Calculated properties

At the r²SCAN+D3(BJ) level, ordered HgSe0.75S0.25 (Cc) shows an enthalpy of formation of -0.21 eV/atom.

At the DFT (PBEsol) level, Al2AsSb (Aem2) (remark: doubtful) shows a hole effective mass mh* harmonically averaged over directions of 0.360 mₑ.

According to DFT (r2SCAN), PbS (Amm2) (+0.5% biaxial strain in the (001) plane) has a strain energy per atom of 0.103 meV atom⁻¹ and an average in-plane stress (tensile positive) of 0.128 GPa.

According to DFT-LDA, layered perovskite Sr2MoO4 (I4/mmm) (+3.6% shear strain between [110] and [001]) has a DOS within ~0.2 eV of EF of 0.366 states/eV per atom.

According to optPBE-vdW, C5H16N2O10P2 (P-1) (at 1 GPa) (remark: doubtful: the cell isn't fully relaxed) has an average volume per atom of 8.5 Å3/atom. In experiments on C5H16N2O10P2 (P-1) at ambient pressure, the volume is 8.76 Å³/atom (193 K, diffraction).

According to PBEsol+SOC, SnGaLa (P6/mmm) has a DOS within ~0.2 eV of EF of 0.358 states/eV per atom.

According to hybrid DFT (HSE06), In2Si2O7 (C2/m) (-4.5% biaxial strain in the (010) plane, other dimensions held) has a calculated smallest valence-to-conduction band gap at the same k-point of 5.438 eV, a strain energy per atom of 68.95 meV atom⁻¹ and an average in-plane stress (tensile positive) of -21.93 GPa.

At the PET-OMAD-S+D3(BJ) (machine-learned potential) level, COSe (R3m) shows an average volume per atom of 21.6 Å3/atom.